PBE0 predicts that Al2S3 [Cc, no. 9] has a volume of 22 Å³/atom.

DFT (r2SCAN) gives HfSiO4 [I41/amd] (+1% biaxial strain in the (001) plane) a volume of 11 Å³/atom. In experiments on unstrained HfSiO4 (I41/amd), the volume is 10.73 Å³/atom (diffraction).

DFT (r2SCAN) predicts that B4PAsSb2 [R3m, no. 160] has a volume of 15 Å³/atom.

DFT (PBEsol) predicts that SrPbAlNbO6 [F-43m, no. 216] has a volume of 12 Å³/atom.

hybrid DFT (HSE06) predicts that PdAg3N [Pm-3m, no. 221] has a volume of 15 Å³/atom.

DFT (PBEsol) predicts that SiWO5 [Amm2] has a volume of 11 Å³/atom.

DFT (PBEsol) gives ordered ZnTe0.875S0.125 [P3m1, no. 156] a volume of 27 Å³/atom.

OFR2 gives Zr3Au [P4/mmm, no. 123] a volume of 21 Å³/atom. As measured, Zr3Au (Pm-3n) has a volume of 20.64 Å³/atom (diffraction).

r²SCAN+SOC predicts that NbSiBi [P4/nmm] has a volume of 20 Å³/atom.

WC gives Y3PtAl3Si2 [P-62m, no. 189] a volume of 19 Å³/atom.

DFT (PBEsol) gives CaO2 [Cmcm, no. 63] (biaxial ε∥ = -3%, (001) plane) a volume of 13 Å³/atom.

PET-OMat-S+D3(BJ) (machine-learned potential) gives Co2SbAsS2 [P21, no. 4] a volume of 15 Å³/atom.

hybrid DFT (HSE06) predicts that WAl3 [P4/mmm] has a volume of 16 Å³/atom.

DFT (PBEsol) predicts that 9R Cu has a volume of 11 Å³/atom. In the lab, Cu (Fm-3m) shows a volume of 11.58 Å³/atom (diffraction).

hybrid DFT (HSE06) gives InTe [Fm-3m, no. 225] (-3% [111] uniaxial strain) a volume of 30 Å³/atom. In experiments on unstrained InTe (Fm-3m), the volume is 29.22 Å³/atom (diffraction).

DFT (PBEsol) predicts that Sn4Ge7Si [P3m1, no. 156] (biaxial ε∥ = -1%, (0001) plane) has a volume of 26 Å³/atom.